DFT results

KInS₂(110) surface [I-42d, no. 122], 10.1 Å film / PBE / theoretical Eg 2.18 eV
L12 TiPd3 [Pm-3m] / PBEsol / theoretical Eg 0.00 eV
Mg₂SnSiN₄(100) surface [I-4, no. 82], 9.5 Å film / PBEsol (remark: doubtful: the gap is so narrow that the bands may be crossed or inverted) / theoretical Eg 0.02 eV
gamma-yttrium disilicate(010) surface, 5.4 Å film / rev-vdW-DF2 / theoretical Eg 3.56 eV
wurtzite magnesium oxide(10-10) surface, 14.3 Å film / HSE06 / theoretical Eg 4.38 eV; vs observed: bulk MgO (Fm-3m): band gap 7.8 eV (direct)
ZrTiH2 [Pm] / PBE / theoretical Eg 0.00 eV
HfSnS₄ [C2/m, no. 12], 2D slab, 1 layer / LDA / theoretical Eg 0.17 eV
2H-WS2 [P63/mmc], sheet, 4 layers / rev-vdW-DF2 / theoretical Eg 1.12 eV; vs observed: WS2 (2H monolayer, P63/mmc): optical gap 2.02 eV (monolayer, film, 80 K, photoluminescence)
TaMo₂(100) surface [Fmmm, no. 69], 7.9 Å film / RPBE / theoretical Eg 0.00 eV
Pt₃Ge(010) surface [C2/m, no. 12], 7.8 Å film / PBEsol / theoretical Eg 0.00 eV
CdPSe₃ [R-3, no. 148], 2D slab, 1 layer / HSE06 / theoretical Eg 2.38 eV; vs observed: bulk CdPSe3 (rhombohedral, R-3): band gap 2.28 eV
ZrAs₂ (zirconium diarsenide) [Pnma, no. 62] / PBE / theoretical Eg 0.00 eV
CuNbO₃(100) surface [C2/m, no. 12], 10.2 Å film / HSE06 / theoretical Eg 2.55 eV; vs observed: bulk CuNbO3 (phase not stated): band gap 2.0 eV (approximate)
CsCl-type SiCo [Pm-3m], (110) surface, 13.8 Å film / r2SCAN / theoretical Eg 0.00 eV
GeSc2S4 [I-4m2] / r2SCAN0 / theoretical Eg 2.25 eV
Ga₂AlPAs₂(11-20) surface [P3m1, no. 156], 4.0 Å film / HSE06@PBE / theoretical Eg 2.47 eV
SnGeO4 [Cmmm], (100) surface, 9.7 Å film / HSE06@PBE / theoretical Eg 2.13 eV
Ga₂AlAs₃ [P3m1, no. 156] / HSE06 / theoretical Eg 1.61 eV
chalcostibite CuSbS2 [Pnma], (100) surface, 6.0 Å film / r2SCAN / theoretical Eg 0.29 eV; vs observed: CuSbS2 (Pnma): band gap 1.5 eV (direct, p-type)
ordered Ga₀.₄Al₀.₆As(100) surface [Imm2, no. 44], 4.1 Å film / PBE0@PBE (remark: doubtful: the k-points may have missed a band edge, or a crossing of bands) / theoretical Eg 3.16 eV
HfTiO4 [P2/c], (001) surface, 7.6 Å film / HSE06 / theoretical Eg 3.80 eV; vs observed: HfTiO4 (orthorhombic, Pbcn): optical gap 3.42 eV (film, as deposited, indirect allowed transition, XPS Hf:Ti 0.48:0.52, optical absorption)
WC-type tantalum carbide(11-20) surface, 4.5 Å film / PBE / theoretical Eg 0.00 eV
PtBiTe(001) surface [P2₁3, no. 198], 10.1 Å film / optB88-vdW / theoretical Eg 0.00 eV; vs observed: bulk PtBiTe (pyrite type): band gap 0 eV (a metal, no gap)
In3P2As [I-4m2], (100) surface, 4.3 Å film / vdW-DF-cx / theoretical Eg 1.71 eV
HfTi₂N₃ [P-3m1, no. 164] / AM05 / theoretical Eg 0.00 eV
Li₂PdO₂(010) surface [Immm, no. 71], 5.7 Å film / PBE / theoretical Eg 1.08 eV
Li₄SrCaNb₄O₁₄ [Amm2, no. 38] / RPBE / theoretical Eg 2.07 eV
ordered InSe₀.₅S₀.₅ [Pmn2₁, no. 31] / PBE0@PBE / theoretical Eg 2.52 eV
InAl₃P₂Sb₂ [Pmm2, no. 25] / HSE06 / theoretical Eg 1.06 eV
Nb4AsP3 [C2] / PBEsol / theoretical Eg 0.00 eV
Al₂O₃ (alumina), (0001)-oriented film, about 9 Å thick, with In for the outermost Al / r2SCAN / theoretical Eg 2.52 eV
K₂H₄O₂BrCl₅ [P1, no. 1] / PBEsol / theoretical Eg 2.48 eV